First-principles data

formula  space group  system  method  average volume per atom [A^3/atom]  lab value
tetragonal PbHfO₃  P4mm  -  r2SCAN meta-GGA  14  PbHfO3 (Pbam): volume = 14.10 Å³/atom (100 K, diffraction)
monoclinic InAlTe₂  Cm  uniaxial strain ∥ [100]: +3%  r2SCAN meta-GGA  33  -
tetragonal V₅W₃  P4/mmm  -  OFR2  14  -
Mg14Si5O24  Pbam  +1% biaxial strain in the (001) plane  HSE06 hybrid DFT  10  unstrained Mg14Si5O24 (Pbam): volume = 9.72 Å³/atom (diffraction)